[PBE+D3(BJ)] berndtite (SnS2) (P-3m1), two-dimensional crystal, 2 layers: calculated lowest direct bandgap = 1.729 eV; vs experiment: bulk SnS2 (P-3m1): smallest direct gap 2.88 eV (optical measurement)